We ran r²SCAN on L10 iron palladium and found that its magnetic moment is 1.73 Bohr magnetons per atom. Experimentally, Fe0.5Pd0.5 (alloy, Fm-3m) has a saturation moment per atom of 1.604 μB.
When InSc3La4O12 in No. 2 is calculated with PBEsol, the formation enthalpy is -3.39 eV per atom.
When iron monosulfide (FeS) in No. 194 is calculated with r2SCAN+rVV10 (remark: doubtful: a missing or small moment may come from starting with too little spin, or none), the near-Fermi-level density of states (DOS, window half-width ≈ 0.2 eV) is 0.810 states/eV per atom and the Fermi-surface average of v_F is 2.801 10⁵ m/s.
We ran MS-PBEl on Ti4RuFe3 in I4/mmm (I4/mmm order with 50% unlike pairs) and found that its near-Fermi-level density of states (DOS, window half-width ≈ 0.4 eV) is 0.261 states/eV per atom.